{"formula": "MgScAl3SiN6", "sg": "P21", "xc": "HSE", "calculated lowest direct bandgap [eV]": 3.89}
{"formula": "ZrLaN2", "sg": "R-3m", "xc": "r²SCAN", "intrinsic resistivity at 300 K [uOhm cm]": 21.0}
{"formula": "YSbTe4", "sg": "P4/nmm", "xc": "r2SCAN+rVV10, from the optical spectrum", "Drude plasma energy ħω_p [eV]": 6.99}
{"formula": "CuSr2Li4N3", "sg": "Cmmm", "case": "temperature: 300", "xc": "Boltzmann equation in PET-MAD, on a structure that the potential relaxed and DFT didn't", "mean lattice thermal conductivity κL at 300 K (BTE, machine learning potential) [W/(m K)]": 11.24, "largest eigenvalue of the κl tensor at 300 K (MLIP + BTE) [W/(m K)]": 18.28, "lattice thermal conductivity along the least conductive direction at 300 K (BTE, machine-learned potential) [W/(m K)]": 4.27, "ratio of maximum to minimum directional lattice thermal conductivity at 300 K from the Boltzmann transport equation with a machine learning interatomic potential": 4.28, "mean phonon thermal conductivity κph at 300 K for isotopically pure material (Boltzmann transport, machine-learned force field) [W/(m K)]": 11.75, "mean relative phonon linewidth at 300 K (BTE, machine-learning potential) [%]": 1.5}
{"formula": "BAsO3", "sg": "Cc", "xc": "r²SCAN", "mean atomic volume [Å³ per atom]": 12.9}
{"formula": "KBF4", "sg": "I-42m", "xc": "r2SCAN+rVV10", "D_calc [g/cm^3]": 2.35, "energy above the lowest-energy combination of other phases [meV per atom]": 32, "cohesive energy [eV per atom]": 5.05, "experiment": "KBF4 (orthorhombic, Pnma): density 2.505 g/cm³ (298 K)"}
{"formula": "CsSiBr3", "sg": "R3m", "xc": "r2SCAN+rVV10", "D_calc [g/cm^3]": 3.87, "energy above the lowest-energy combination of other phases [meV per atom]": 139, "cohesive energy [eV per atom]": 3.14}
{"formula": "Bi2TbLi3", "sg": "P-3m1", "xc": "PBEsol, at 300 K with vibrations", "vibrationally corrected PBEsol equilibrium volume at 300 K [Å³ per atom]": 22.48, "experiment": "volume 22.48 Å³/atom (200 K, diffraction)"}
{"formula": "Na3Sb(AsF6)2F6", "sg": "R-3", "xc": "a symmetry test for piezoelectricity", "absolute c-axis piezoelectric strain coefficient d33 [pC/N]": 0.0, "maximum electromechanical coupling coefficient k_t² [%]": 0.0, "maximum longitudinal piezoelectric strain coefficient [pC/N]": 0.0, "maximum longitudinal piezoelectric stress coefficient [C m⁻²]": 0.00, "max. clamped-film piezoelectric constant e31,f [C m⁻²]": 0.00, "highest longitudinal piezoelectric g constant [mV m/N]": 0}
{"formula": "AlCuP4", "sg": "P43", "xc": "HSE", "calculated VBM–CBM gap [eV]": 1.60}
{"formula": "Nb3TlS6", "sg": "P-62m", "xc": "r2SCAN, from the optical spectrum", "Drude plasma energy ħω_p [eV]": 2.37}
{"formula": "Li2GeS3", "sg": "Cmc21", "xc": "r²SCAN", "D_calc [g/cm^3]": 2.50, "energy above the lowest-energy combination of other phases [meV per atom]": 24, "cohesive energy [eV per atom]": 3.65}
{"formula": "BiTl3Hg", "sg": "I4mm", "xc": "r2SCAN+rVV10, at 300 K with vibrations", "r2SCAN volume at 300 K including vibrational effects [Å³ per atom]": 29.86}
{"formula": "red lead (Pb3O4)", "xc": "r²SCAN", "net spin moment [Bohr magnetons per atom]": 0.00}
{"formula": "ZrIr3B4", "sg": "P63/m", "xc": "r2SCAN+rVV10", "mean atomic volume [Å³ per atom]": 10.9}
{"formula": "KPt3(CN)7", "sg": "C2", "xc": "HSE06, on the structure from r2SCAN", "HSE06 electronic dielectric constant": 3.03}